DFT results

With optB88-vdW, we obtain for Ti4VCN4 (R3m) a density of states N(E) averaged over approximately EF ± 0.2 eV of 0.474 states/eV per atom.
With DFT-r2SCAN, we obtain for cubic AgHgO (F-43m) a density of states N(E) averaged over approximately EF ± 0.2 eV of 0.230 states/eV per atom and a Fermi-surface average of vF of 7.152 10⁵ m/s.
Calculations on orthorhombic HfNbPb2S6 (Pmm2) with DFT (LDA) (remark: doubtful) yield a density of states N(E) averaged over approximately EF ± 0.2 eV of 0.261 states/eV per atom.
With DFT (LDA), we obtain for YPt5 (P6/mmm) (on the lattice of YRh5) (remark: doubtful) a density of states N(E) averaged over approximately EF ± 0.2 eV of 0.575 states/eV per atom.
With DFT-PBEsol, we obtain for Ba2TiRuO6 (P4/mmm) a density of states N(E) averaged over approximately EF ± 0.2 eV of 0.394 states/eV per atom.
With PBE+D3(BJ), we obtain for trigonal ReS2Se2W (P3m1) (under 3 GPa pressure) a density of states N(E) averaged over approximately EF ± 0.2 eV of 0.442 states/eV per atom.
With DFT-PBEsol, we obtain for monoclinic Ge4Ni2PdRu (Pm) ((001)-plane biaxial strain: +1%) a density of states N(E) averaged over approximately EF ± 0.2 eV of 0.361 states/eV per atom, a strain energy per atom of 1.950 meV/atom and a mean biaxial stress (tension positive) of 2.288 GPa.
Calculations on monoclinic Al3Pt (P2/m) with DFT-PBE yield a density of states N(E) averaged over approximately EF ± 0.2 eV of 0.281 states/eV per atom and a Fermi-surface average of vF of 6.475 10⁵ m/s.
With r²SCAN+rVV10, we obtain for Ag3In3SnSb (Pm) (+2.4% biaxial strain in the (010) plane, other dimensions held) a density of states N(E) averaged over approximately EF ± 0.2 eV of 0.367 states/eV per atom.
Calculations on a free-standing 2D crystal of niobium(IV) selenide (uniaxially strained by +2% along a shortest lattice vector) with GFN1-xTB (tight binding) (remark: doubtful: this method may have relaxed the cell to another structure than the given one) yield a density of states N(E) averaged over approximately EF ± 0.2 eV of 1.102 states/eV per atom, a strain energy per atom of -13.13 meV/atom and a σ2D (uniaxial, tensile positive) of 0.525 N/m.
Calculations on IrCu2Al6 (P2/m) (at 12 GPa) with DFT (LDA) yield a density of states N(E) averaged over approximately EF ± 0.2 eV of 0.305 states/eV per atom.
With DFT-r2SCAN, we obtain for trigonal C4Si3V (P3m1) a density of states N(E) averaged over approximately EF ± 0.2 eV of 0.152 states/eV per atom, a DOS spin polarization near EF of 29.86 % and a largest on-site spin moment of 0.626 μ_B.
Calculations on orthorhombic ordered Ta0.5Nb1.5CN (Pmm2) ((001)-plane biaxial strain: +1.5%) with DFT-PBEsol yield a density of states N(E) averaged over approximately EF ± 0.2 eV of 0.550 states/eV per atom, a strain energy per atom of 10.65 meV/atom and a mean biaxial stress (tension positive) of 10.33 GPa.
Calculations on rhombohedral FeMn3Si4 (R3) ([1-100]–[0001] shear strain: +4.5%) with DFT-PBEsol yield a density of states N(E) averaged over approximately EF ± 0.2 eV of 0.778 states/eV per atom, a DOS spin polarization near EF of -35.77 %, a largest on-site spin moment of 0.899 μ_B, a strain energy per atom of 9.832 meV/atom and a shear component of the stress tensor of 6.312 GPa.
With DFT-r2SCAN, we obtain for Ti (Fm-3m) a density of states N(E) averaged over approximately EF ± 0.2 eV of 1.574 states/eV per atom, a Fermi-surface average of vF of 3.479 10⁵ m/s, a VRH shear modulus G of 39.58 GPa, a Hill-averaged Young's modulus of 106.4 GPa, a C11 of 137.5 GPa and a C12 of 102.0 GPa. Experiment gives Ti (P63/mmc) a shear modulus of 46 GPa (ultrasonic pulse-echo) and a Young's modulus of 110 GPa (approximate).
Calculations on tetragonal S4SnZr (P-4m2) (lattice parameters set to ZrSnSe4 values) with LAK (remark: doubtful) yield a density of states N(E) averaged over approximately EF ± 0.2 eV of 0.075 states/eV per atom.